DFT-PBEsol predicts that tetragonal In2O2Te (#139) (on the lattice of Bi2O2Te) has an average DOS within approximately ±0.2 eV of the Fermi level of 0.457 states/eV per atom.
SCAN predicts that tetragonal zirconium(IV) sulfide (ZrS2) (#137) (remark: doubtful: it includes the strain energy of another functional's geometry) has a relative total energy (Fm-3m phase taken as zero) of -64.07 meV/atom.
DFT-PBEsol gives tetragonal IrMo2Al (#123) a frequency of the lowest Γ-point optical mode (negative values denote imaginary frequencies) of 122.2 1/cm.
DFT-PBE predicts that orthorhombic PtPdSi2 (#26) (-1% biaxial strain in the (001) plane) has a longest Pt–neighbour distance in the first coordination sphere of 2.939 angstrom and a perpendicular strain ε_⊥ along the (001) normal of 1.023 %.
MACE-MPA-0 (machine-learned potential) gives monoclinic Hg4TeSSe2 (#6) a V/N of 31.6 Å³/atom.
DFT-PBE predicts that Y12Cr6In (R-3) has a magnetic moment of 0.00 Bohr magnetons per atom.
r²SCAN+rVV10 gives rhombohedral Bi8Se9 (#166) (remark: doubtful: it includes the strain energy of another functional's geometry) a heat of formation of -0.38 eV per atom. Experiment gives it a formation enthalpy of -500 kJ/mol, or -0.305 eV/atom (powder, 298 K, EMF of concentration cells).
DFT-PBEsol gives rhombohedral Ga2NP (#160) a heat of formation of -0.24 eV per atom.